Simulation summary

Q: What does vdW-DF give for HfMoPt8 (space group P-1) (+2.4% uniaxial strain along [001])?
A: The electronic DOS in a window of about ±0.2 eV centered on the Fermi energy is 1.084 states/eV per atom, the strain energy is 5.605 meV/atom and the longitudinal stress in uniaxial tension (+) or compression (−) is 4.527 GPa.

Task: estimate the PBE+U result for K4MgNi3F12 (space group No. 229).
Answer: maximum atom-resolved spin moment 1.840 μB

Task: estimate the r2SCAN+rVV10 result for RuSe2 (space group No. 58).
Answer: volume per atom 18.3 Å3/atom
In the lab, RuSe2 (Pa-3) shows a volume of 17.42 Å³/atom (diffraction).

Q: What does SevenNet-l3i5 (machine-learned potential) give for PdNiZnAg (space group No. 8)?
A: The lowest optical-branch frequency at the BZ center (negative for an imaginary mode) is 85.38 cm⁻¹.

Q: What does DFT (PBE) give for InGaAl2N4 (space group No. 6) ((001)-plane biaxial strain: +2%, cell clamped out of plane)?
A: The average nearest-neighbor distance is 1.959 angstrom, the minimum distance from In to its nearest neighbors is 2.127 angstrom and the maximum distance from In to its first-shell neighbors is 2.199 angstrom.

Q: What does DFT-LDA give for Nb4CoP (space group No. 124)?
A: The computed bandgap is 0.00 eV.

Q: What does DFT (PBEsol) give for CdZn3O4 (space group No. 8) ((001) biaxial strain, ε = +3.6%)?
A: The lattice parameter along the a axis is 12.60 angstrom, the b is 3.421 angstrom, the length of lattice vector c is 5.611 angstrom, the calculated density is 5.915 g/cm^3, the average nearest-neighbor distance is 2.010 angstrom and the minimum distance from Zn to its nearest neighbors is 1.971 angstrom.

Task: estimate the RPBE result for Ga2AlN3 (space group No. 156) (4 GPa).
Answer: computed bandgap 2.66 eV
Experimentally, Ga2AlN3 (alloy, P63mc) has a band gap of 4.09 eV (film, photoluminescence peak).